Calculated properties

monoclinic HfVO4 (001) in P21/c (15.3 Å thick layer) was studied in GGA-PBEsol, where its ⟨d_NN⟩ equals 1.895 Å, its vertical distance between the film's topmost and bottommost nuclei equals 14.18 Å and its shortest interatomic contact equals 1.732 Å.
Within GGA-PBEsol, La at the Ti position (La_Ti) in half-Heusler TiNiSn in F-43m (1 out of 8) is found to have a substitutional energy of 1.18 eV.
tetragonal CaMgO2 in P4/mmm was studied in GGA-PBE, where its average volume per atom equals 12.1 Å³ per atom.
Within PET-OMat-S (machine-learned potential), the neutral Pb vacancy (V_Pb) in altaite (PbTe) (supercell of 32 atoms, under lead-rich conditions) is found to have a formation energy E_f of 1.72 eV.
Within AM05, the (100) surface of SnGeO4 in I-4m2 (5.8 Å film) is found to have an IP of 6.13 eV.
Within GGA-PBE, monoclinic Hf2GeSi3 in C2 (remark: doubtful: it includes the strain energy of another functional's geometry) is found to have a ΔE_f of -0.47 eV/atom.
Within r2SCAN+D3(BJ), tetragonal Sr2Pb3 (100) in P4/mbm (12.6 Å thick layer) (remark: doubtful: it includes the strain energy of another functional's geometry) is found to have a surface energy γ of 0.65 J/m².
hexagonal MoWN2 (11-20) in P-6m2 (7.1 Å thick layer) was studied in PET-MAD-S 1.6 (machine-learned potential), where its surface energy γ equals 2.12 J/m².
Within LDA, the (100) surface of InAl2AsSb2 in I-4m2 (4.3 Å film) is found to have a surface energy γ of 0.57 J/m².
hexagonal ZrS2 in P63mc was studied in HSE06@PBE, where its computed smallest valence-to-conduction band gap at the same k-point equals 2.606 eV.
As at the Te position (As_Te) in cubic K3SbTe4 in I-43m (1 out of 16) was studied in GGA-PBEsol, where its a-axis lattice constant equals 8.363 Å, its mean shortest interatomic distance from the doping site equals 2.558 Å and its ΔV_atom/V_atom equals -1.352 %.
Within SevenNet-0 (machine-learned potential), zinc-blende CdSe in F-43m is found to have an average volume per atom of 30.0 Å³ per atom. In the lab, CdSe (P63mc) shows a volume of 28.05 Å³/atom (diffraction).
A neutral Li interstitial in Na3SbO3 in I-43m (28-atom cell, from the pure elements) was studied in GGA-PBEsol, where its formation energy E_f equals 0.83 eV.
Within HSE, 4H-Ge (10-10) (3.5 Å film with H-terminated surfaces) is found to have a computed VBM–CBM gap of 2.38 eV.
A nanosheet of monoclinic Bi3SbSe3Te3 in Cm (1 layer thick) was studied in r2SCAN+D3(BJ), where its computed smallest valence-to-conduction band gap at the same k-point equals 1.373 eV.
The neutral Th vacancy (V_Th) in tetragonal Th2N2Se in I4/mmm (25 atoms per supercell) was studied in r²SCAN (remark: doubtful: the moment doesn't fit the electron count, so bands are partly filled on this k-mesh), where its total magnetization of the cell equals 3.561 μB and its largest atomic spin magnetic moment equals 0.530 μB.
Within PBE0@PBE, tetragonal BaLiTeF in P4/nmm is found to have a computed VBM–CBM gap of 4.06 eV.
trigonal Li2ZnSi3 (11-20) in P3m1 (4.1 Å thick layer) was studied in optB86b-vdW (remark: doubtful: it includes the strain energy of another functional's geometry), where its surface energy γ equals 0.90 J/m².
Within GGA-PBEsol, cubic RuAl2Co (110) in Fm-3m (4.1 Å thick layer) is found to have a surface energy γ of 2.62 J/m².
trigonal GaBNSb in P3m1 was studied in GGA-PBEsol, where its lowest optical-branch frequency at the BZ center (negative for an imaginary mode) equals 61.41 cm^-1.
The neutral Lu vacancy (V_Lu) (7-fold site) in monoclinic LuAlO3 in Cm (30 atoms per supercell) was studied in WC, where its computed largest energy gap near the Fermi level equals 4.025 eV and its computed E_LUMO − E_HOMO equals 0.000 eV.
Within HSE06@PBE, the (001) surface of rock-salt ZnO in Fm-3m (14.9 Å film) is found to have a computed smallest valence-to-conduction band gap at the same k-point of 3.793 eV. In the lab, bulk ZnO (hexagonal, P63mc) shows a band gap of 3.3 eV.
A neutral As antisite on the P site (As_P) (site 1 of 2) in trigonal Ga6P2As3Sb in P3m1 (relative to the pure elements, supercell of 36 atoms) was studied in GGA-PBEsol, where its formation energy E_f equals 0.09 eV.
Within GGA-PBEsol, orthorhombic MnCoF4 in Cmmm (remark: not the ground state) is found to have an a-axis lattice constant of 6.711 Å, a unit-cell edge length b of 6.739 Å, a c of 3.243 Å, a mass density of 4.299 g/cm^3, a ⟨d_NN⟩ of 2.035 Å and a shortest interatomic contact of 1.997 Å.
Within GGA-PBE, Tl2FeGeTe4 in I-42m is found to have a largest atomic spin magnetic moment of 3.086 μB.
Within GGA-PBE, B2 AlRu (110) in Pm-3m (6.3 Å thick layer) (remark: doubtful: it includes the strain energy of another functional's geometry) is found to have a surface energy γ of 2.18 J/m².
trigonal In2SeS in P-3m1 was studied in r2SCAN+D3(BJ), where its hole effective mass m_h* harmonically averaged over directions equals 0.263 m_e.
A neutral Cu antisite on the Sc site (Cu_Sc) in 2H-ScCuO2 in P63/mmc (32 atoms per supercell) was studied in GGA-PBE, where its computed largest energy gap near the Fermi level equals 1.961 eV and its computed E_LUMO − E_HOMO equals 0.102 eV. Measurements on undoped ScCuO2 (phase not stated) find an optical gap of 3.3 eV.
The neutral S vacancy (V_S) in trigonal TaNbSSe3 in P3m1 (relative to the pure elements, supercell of 24 atoms) was studied in PBE+D3(BJ), where its formation energy E_f equals 3.10 eV.
In at the Ga position (In_Ga) in A15 Nb3Ga (1 out of 8) was studied in SevenNet-l3i5 (machine-learned potential), where its substitutional energy equals 0.74 eV.
Within GGA-PBE, C at the N position (C_N) in cubic WN2 in Fd-3m (1 out of 16) (remark: doubtful) is found to have a total magnetization of the cell of 1 μB.
A neutral Ge vacancy in Fe3Ge in Pm-3m (32-atom cell) was studied in r²SCAN, where its density of states N(E) averaged over approximately E_F ± 0.4 eV equals 0.523 states/eV per atom, its spin polarization P close to the Fermi level equals -12.76 %, its total magnetization of the cell equals 60.56 μB and its largest atomic spin magnetic moment equals 2.691 μB.